B3P2As (Cm, #8) | DFT-r2SCAN | ρ_calc 3.812 g/cc | average nearest-neighbor distance ⟨dNN⟩ 1.973 Å | unit-cell parameter a 12.15 Å | lattice constant b 3.246 Å | c 7.785 Å | β angle of the conventional unit cell 106.2 degrees
Pb2NCl (R-3m, #166) | DFT (LDA) | C33 126.8 GPa | C44 34.59 GPa | Poisson's ratio from the Hill-averaged bulk and shear moduli 0.349 | isotropic aggregate VP 3.278 km s⁻¹ | aggregate shear-wave velocity VS 1.579 km s⁻¹ | elastic Debye temperature θD 192.0 K
Ga5P2As2Sb (Cm, #8) | DFT-PBEsol | hole effective mass (harmonic mean over directions) 0.104 m_e
α-GeTe (R3m) | PBE0@PBE | calculated bandgap 1.35 eV; vs experimental value: optical gap = 0.5 eV
Li3Ag (I4/mmm, #139) | PBE+D3(BJ) | density of states within about 0.2 eV of the Fermi energy 0.360 states/eV per atom | avg. Fermi velocity vF 8.090 10⁵ m/s | Voigt–Reuss–Hill shear modulus 12.04 GPa | Young's modulus (Voigt–Reuss–Hill average) 32.07 GPa | ΔE relative to P63/mmc -7.98 meV atom⁻¹ | Poisson's ratio from the Hill-averaged bulk and shear moduli 0.332
Pb2NiN2 (I4/mmm), at 4 GPa | rev-vdW-DF2 | density of states within about 0.2 eV of the Fermi energy 0.814 states/eV per atom
YPt3B (R-3m, #166) | DFT (LDA) | density of states within about 0.2 eV of the Fermi energy 0.453 states/eV per atom
SnSSe (P2_1/m, #11), (100)-plane biaxial strain: -1.6% | B3PW91 | calculated bandgap 1.64 eV; vs experimental value: SnSSe (alloy, P-3m1): band gap = 1.59 eV (nanostructure, diffuse reflectance)
TiCo2Al (P4/mmm), +2% biaxial strain in the (001) plane | LAK (remark: doubtful) | density of states within about 0.2 eV of the Fermi energy 0.336 states/eV per atom | avg. Fermi velocity vF 4.734 10⁵ m/s | near-EF spin polarization 65.95 % | maximum atom-resolved spin moment 1.066 μ_B; vs experimental value: unstrained TiCo2Al (Fm-3m): ordered moment = 0.35 μB (for Co)
MgAl2O4 (R3m, #160), (0001) plane strained biaxially by -1.5%, remaining dimensions unchanged | LAK | CBM effective mass 0.40 m_e
B20 AlPt | PET-MAD-S 1.6 (machine-learned potential) | ΔEf -1.11 eV per atom; vs experimental value: formation enthalpy = -47.95 kcal/mol, or -1.04 eV/atom (298 K)
KYGa2Sb2 (Pmm2, #25), external pressure of 1.5 GPa | DFT-PBE | atomic volume 28.0 Å³ per atom
AgCu4Al5 (C2/m, #12), +3.6% uniaxial deformation along [010] | DFT-r2SCAN | atomic volume 14.7 Å³ per atom
NaSrHg2 (Fm-3m, #225) | PBE+rVV10L | atomic volume 28.7 Å³ per atom
Ge3C (P-6m2, #187) | DFT-PBE (remark: without LO-TO splitting) | highest Γ-point phonon frequency 759 cm⁻¹
TaNbC (P-3m1, #164), (11-20)-plane biaxial strain: +1.5% | DFT (LDA) | atomic volume 13.7 Å³ per atom